Calculated properties

| formula | space group | case | method | remark | result | experiment |
|---|---|---|---|---|---|---|
| MnFeSi5 | #74 | - | DFT-r2SCAN | - | density 4.56 g/cm3; energy relative to competing phases 66 meV atom⁻¹; cohesive energy (E_coh) 4.62 eV/atom; DOS(E_F) 0.28 per eV per atom | - |
| Al2TaO5 | #58 | - | DFT-r2SCAN | - | volume 12.2 Å³/atom | - |
| MoH2F8 | Cmc21 | - | DFT-HSE06 | - | calculated E_gap 5.42 eV | - |
| CuPd2F6 | #14 | - | DFT-r2SCAN | - | volume 13.0 Å³/atom | - |
| Sc2WOs4IrB2 | P4/mbm | plane: (0 0 1), along: 1 0 0 | DFT-r2SCAN | - | τ_ideal on (001) along [100] 26.1 GPa; critical shear strain γ_c at peak stress 20 % | - |
| Sr8Ni4O15 | #47 | element: H | DFT-r2SCAN | - | mean hydrogen binding energy at interstitial sites 1.30 eV; volume expansion upon H insertion 2.1 %; hydrogen uptake in atoms per formula unit 1 | - |
| NiMnTi2N4 | #7 | - | DFT-r2SCAN | - | magnetic moment per atom 0.00 μB per atom | - |
| CoNiAs | #38 | double counting: fixed, bands: r2scan, kelvin: 600 | r2SCAN+DMFT at 600 K with a fixed double counting | - | share of the density of states projected onto magnetic ions at the poorer gap edge in dynamical mean-field theory (0 if there is no gap or a wide band sets it) 0.00 % | - |
| Th11Os14Ta4B2O20 | #123 | - | DFT-r2SCAN | - | volume 14.8 Å³/atom | - |
| GaCrVO4 | #74 | - | r2SCAN+U | - | density 5.42 g/cm3; energy relative to competing phases 12 meV atom⁻¹ | - |
| hexagonal close-packed titanium | - | spin polarization neglected | DFT-r2SCAN | - | volume 17.3 Å³/atom | Ti (P63/mmc): volume = 17.66 Å³/atom (diffraction) |
| LaFe2SiC | Cmcm | - | DFT-r2SCAN | - | bulk modulus 119 GPa | - |
| K2PdH4 | I4/mmm | - | DFT-r2SCAN | - | volume 18.5 Å³/atom | - |
| Ti2Co2NiCuIn2 | P-4m2 | - | DFT-PBEsol | - | density 8.50 g/cm3; energy relative to competing phases 40 meV atom⁻¹; DOS(E_F) 0.68 per eV per atom | - |
| Ti2Co3RhIn2 | #129 | - | DFT-r2SCAN | - | bulk modulus 159 GPa | - |
| Ni4OsTa3Te4 | #10 | - | r2SCAN+rVV10 | - | bulk modulus 62 GPa | - |
| Hf2N2Se | #71 | - | DFT-HSE06 | - | calculated minimum direct energy gap 2.93 eV; density 8.80 g/cm3; energy relative to competing phases 37 meV atom⁻¹ | - |
| Sr4CuO5 | #63 | - | DFT-r2SCAN | - | density 5.10 g/cm3; energy relative to competing phases 29 meV atom⁻¹; cohesive energy (E_coh) 5.08 eV/atom | - |
| Zn2AuInO4 | #166 | - | DFT-r2SCAN | - | bulk modulus 146 GPa | - |
| full-Heusler Co2CrSi (331) surface | - | - | DFT-r2SCAN | - | surface energy per unit area 2.74 J/m^2 | - |
| GeSbSe | #164 | start: HSE06 | G0W0@HSE06 with spin-orbit coupling | - | class margin from G₀W₀ quasiparticle energies 0.03 eV; E_inv (G0W0, negative for inverted bands) 0.03 eV | - |
| HoFe4Al8 (101) surface | #139 | - | DFT-r2SCAN | - | surface energy per unit area 1.88 J/m^2 | - |
| CuFeO2F | #129 | - | r2SCAN+U | - | maximum local magnetic moment 3.79 Bohr magnetons; magnetisation μ_0M 0.00 T; magnetic energy difference ΔE = E_other − E_FM (lowest-energy other order) -120.1 meV per magnetic atom | - |
| CrSnF7 | #127 | - | r2SCAN+U+rVV10 | - | density 4.51 g/cm3; energy relative to competing phases 104 meV atom⁻¹ | - |
| Sc3MoN5 | C2/m | - | DFT-r2SCAN | - | E_form -1.53 eV/atom | - |
| WFeBi2 | C2/m | - | r2SCAN+rVV10 | the magnetic order is undecided | magnetic moment per atom 0.67 μB per atom | - |
| B2 strontium oxide | - | - | diffusion Monte Carlo on cohesion (with LDA's fixed nodes) | - | E_coh (DMC) 4.79 eV/atom | SrO (Fm-3m): cohesive energy = 5.2 eV per atom (atomization enthalpy at 298 K, from measured heats, thermochemical cycle) |
| YMnCo2B2 | #191 | - | DFT-r2SCAN | - | E_form -0.35 eV/atom | - |
| LaMoO3 | #62 | double counting: following, kelvin: 600 | r2SCAN+DMFT at 600 K | - | share of the density of states projected onto magnetic ions at the poorer gap edge in dynamical mean-field theory (0 if there is no gap or a wide band sets it) 78 % | - |
| Bi2Ni2S5 | #12 | - | DFT-r2SCAN | - | magnetic moment per atom 0.00 μB per atom | - |
| MnAl2 | #123 | - | DFT-r2SCAN | - | maximum local magnetic moment 2.35 Bohr magnetons; magnetisation μ_0M 0.00 T; magnitude of the spin polarization at the Fermi level 0.00 %; magnetic energy difference ΔE = E_other − E_FM (lowest-energy other order) -41.7 meV per magnetic atom | - |
| zinc-blende lithium iodide | - | - | r2SCAN+rVV10 | - | density 3.47 g/cm3; energy relative to competing phases -936 meV atom⁻¹; cohesive energy (E_coh) 2.90 eV/atom | LiI (Fm-3m): cohesive energy = 128 kcal/mol (six-coordinate structure); LiI (cubic, Fm-3m): density = 4.08 g/cm³ |